Compound  Symmetry  System  Method  Remark  Result  measured
Sn2HfRuO6  P4/mmm  -  MACE-MPA-0 (machine-learned potential)  -  lowest q = 0 optical phonon frequency ν_opt (minus sign if imaginary) -140.3 cm^-1  -
Ir4In5Ga3  P-43m  -  GGA-PBEsol  doubtful  N(E) within ~0.4 eV of E_F 0.462 states/eV per atom  -
AsI3  -  nanosheet  GGA-PBE  -  IP 6.29 eV  -
HgSe2  Pa-3  -  LDA  -  bulk modulus B 60 GPa  -
Sb2SeTe2  -  nanosheet, biaxially strained in plane by -3%  LDA  doubtful  CBM depth below vacuum 4.42 eV  -
SrAgAs  P63/mmc  uniaxially strained by -1.2% along [1-100]  MACE-MPA-0 (machine-learned potential)  -  lowest q = 0 optical phonon frequency ν_opt (minus sign if imaginary) 58.91 cm^-1  -
TiZr2Ta5Si4  Cmm2  uniaxially strained by -1% along [010]  PET-MAD-S 1.6 (machine-learned potential)  -  volume 16.6 Å³ per atom  -
body-centered cubic Ag  -  -  LDA  -  volume 16.1 Å³ per atom  Ag (Fm-3m): volume 17.05 Å³/atom (293 K, diffraction)
WMoSe4  P-6m2  -  HSEsol  -  calculated minimum direct band gap 1.701 eV  WMoSe4 (alloy, P63/mmc): smallest direct gap 1.6 eV (80 K, reflectance)
K4PbCTe  R3m  -  WC  -  volume 41.1 Å³ per atom  -
Al5P4As  I-4  +1.2% uniaxial strain along [001]  PBE+D3(BJ)  -  strain energy per atom 0.769 meV/atom; tension-positive uniaxial stress 1.015 GPa  -
YFeGa  Pnma  -  GGA-PBE  -  calculated gap between occupied and unoccupied bands at the sampled k-points (may overestimate the band gap, reported as 0 below 0.1 eV) 0.00 eV  -
Ga5NSb4  P4/mmm  -  PET-OMAD-S (machine-learned potential)  -  volume 21.6 Å³ per atom  -
NbW6  C2/m  +1% biaxial strain parallel to (001)  GGA-PBE  -  maximum distance from Nb to its first-shell neighbors 2.823 angstrom; relative change in the (001) interplanar spacing -0.834 %  -
Hg4SSe2Te  Amm2  -  LDA  -  lowest q = 0 optical phonon frequency ν_opt (minus sign if imaginary) 10.81 cm^-1  -
AgGaSeS  I212121  -  PBEsol+D3  doubtful: it includes the strain energy of another functional's geometry  heat of formation -0.49 eV atom⁻¹  -
hexagonal La2O2S  P-3m1  -  GGA-PBEsol  -  calculated minimum direct band gap 3.170 eV  -
SrTiO3  Amm2  +1% biaxial strain in the (010) plane  r²SCAN  -  strain energy per atom 2.528 meV/atom; average in-plane normal stress (+ tensile, − compressive) 3.637 GPa  -
tetragonal PbTiO3  P4mm  -0.8% biaxial strain in the (110) plane  PBE+U  -  reciprocal of the direction-averaged inverse hole effective mass 0.552 m_e; strain energy per atom 1.182 meV/atom; average in-plane normal stress (+ tensile, − compressive) -1.319 GPa  -
TaNbCo6  P4/mmm  -  GGA-PBE  doubtful: it includes the strain energy of another functional's geometry  heat of formation -0.19 eV atom⁻¹  -
W6NiZn  Pm-3  -  GGA-PBEsol  -  volume 14.7 Å³ per atom  -
Sr2HfZrN4  C2/m  uniaxially strained by +1.5% along [100]  GGA-PBEsol  -  strain energy per atom 3.055 meV/atom; tension-positive uniaxial stress 4.738 GPa  -
MnPS3  C2/m  +0.8% biaxial strain in the (001) plane  GGA-PBE  -  magnetic moment 0.00 μB per atom  -
SnGe5  P3m1  3 GPa  GGA-PBE  -  volume 24.7 Å³ per atom  -